PtMoSe4 in P3m1 | TPSS (remark: doubtful) | electronic density of states near the Fermi level (within about 0.2 eV): 0.227 states/eV per atom
MgZn3O4 in P3m1 | PBE+D4 | average electron effective mass: 0.20 m0
Sr2ZnMoO6 in Fm-3m | GGA-PBEsol | average volume per atom: 12.3 Å3/atom [experimental value: Sr2ZnMoO6 (I4/m): volume = 12.46 Å³/atom (diffraction)]
Hg3Bi2 in Pn-3m | PET-MAD-S 1.6 (machine-learned potential) | B_0: 37 GPa